With PBEsol, we obtain for Al2NP in P3m1 (-1% (0001) biaxial strain) a lowest ω_opt(Γ) (< 0 if imaginary) of 141.4 1/cm. With PBE, we obtain for SrGeO3 in R32 (15 GPa) a lowest ω_opt(Γ) (< 0 if imaginary) of -51.21 1/cm. Calculations on SiGe in Pmma (-2.4% uniaxial strain along [001], other dimensions held) with PBEsol yield a lowest ω_opt(Γ) (< 0 if imaginary) of 87.54 1/cm. Calculations on the silver copper mercury iodide AgCuHgI4 in P222 (+2.4% (100) biaxial strain) with GFN1-xTB (tight binding) yield a lowest ω_opt(Γ) (< 0 if imaginary) of 42.50 1/cm. Calculations on Ca2ZrTiO6 in I4/m (on the lattice of Sr2ZrTiO6) with PBEsol yield a lowest ω_opt(Γ) (< 0 if imaginary) of -135.1 1/cm, a ⟨ε∞⟩ of 5.448, a polarization-averaged long-wavelength refractive index of 2.334 and a birefringence Δn (ne − no) of 0.030. With PET-MAD-S 1.6+D3(BJ) (machine-learned potential), we obtain for the zirconium tin sulfide ZrSnS4 in P2/m (0.5 GPa) a lowest ω_opt(Γ) (< 0 if imaginary) of 61.25 1/cm. Calculations on ordered Sc0.25In0.25Ga0.5N in Pm with PBE yield a lowest ω_opt(Γ) (< 0 if imaginary) of 98.35 1/cm and a ⟨ε∞⟩ of 6.720. Calculations on ordered Ta1.6Nb0.4C in C2/m with PET-OMat-S (machine-learned potential) yield a lowest ω_opt(Γ) (< 0 if imaginary) of 77.39 1/cm. Calculations on BN in P-6m2 (ε_biax = +3% in the (0001) plane, all other strains zero) with optB88-vdW yield a lowest ω_opt(Γ) (< 0 if imaginary) of 64.30 1/cm. With PBE+D3(BJ), we obtain for InGaSSe in P-6m2 a lowest ω_opt(Γ) (< 0 if imaginary) of 23.09 1/cm. With GFN1-xTB (tight binding), we obtain for ordered Sn0.25Si0.75 in P-4m2 (in the unit cell of GeSi3) a lowest ω_opt(Γ) (< 0 if imaginary) of 28.87 1/cm. With PET-OMat-S (machine-learned potential), we obtain for ordered Ba0.5Sr0.5ZrSe3 in P-6m2 a lowest ω_opt(Γ) (< 0 if imaginary) of -82.60 1/cm. With PBEsol, we obtain for ordered Ga0.5Al0.5N in P3m1 a lowest ω_opt(Γ) (< 0 if imaginary) of 181.8 1/cm, a ⟨ε∞⟩ of 5.129, a polarization-averaged long-wavelength refractive index of 2.265 and a birefringence Δn (ne − no) of 0.040. When Ga0.5Al0.5N (alloy, P63mc) is measured, the electronic permittivity is 4.4 (film, in the basal plane, infrared ellipsometry). Calculations on PtCoPd6 in R-3m with PET-OMat-S (machine-learned potential) yield a lowest ω_opt(Γ) (< 0 if imaginary) of 59.98 1/cm. Calculations on the molybdenum tin telluride MoSnTe4 in P2/m with optB88-vdW yield a lowest ω_opt(Γ) (< 0 if imaginary) of 32.89 1/cm. With SevenNet-0 (machine-learned potential), we obtain for the indium silver oxide In3Ag5O4 in Pm a lowest ω_opt(Γ) (< 0 if imaginary) of 15.78 1/cm. Calculations on the sodium niobium selenide NaNbSe2 in P63/mmc (+1.2% (0001) biaxial strain) with MACE-MPA-0 (machine-learned potential) yield a lowest ω_opt(Γ) (< 0 if imaginary) of 32.80 1/cm. With MACE-MPA-0 (machine-learned potential), we obtain for the yttrium indium gallium phosphide YIn2GaP4 in Pmm2 a lowest ω_opt(Γ) (< 0 if imaginary) of -110.3 1/cm. With EAM (force field), we obtain for intermetallic Co3Pt in Pm-3m (20 GPa) a lowest ω_opt(Γ) (< 0 if imaginary) of 169.1 1/cm. With r2SCAN, we obtain for ordered Ta0.4Nb0.6N in P-6m2 (-1.5% (0001) biaxial strain) a lowest ω_opt(Γ) (< 0 if imaginary) of 94.67 1/cm. Calculations on the silver gold oxide AgAuO in P4/mmm (2.5 GPa) with r2SCAN yield a lowest ω_opt(Γ) (< 0 if imaginary) of -35.31 1/cm. With PET-OMAD-S (machine-learned potential), we obtain for the silver tungsten oxide AgW2O6 in Fm-3m a lowest ω_opt(Γ) (< 0 if imaginary) of -36.22 1/cm. Calculations on CSi5N8 in F-43m with GFN1-xTB (tight binding) yield a lowest ω_opt(Γ) (< 0 if imaginary) of 299.3 1/cm. With GFN1-xTB (tight binding), we obtain for CuPt-ordered Ga0.5Al0.5As (2 GPa) a lowest ω_opt(Γ) (< 0 if imaginary) of 38.63 1/cm.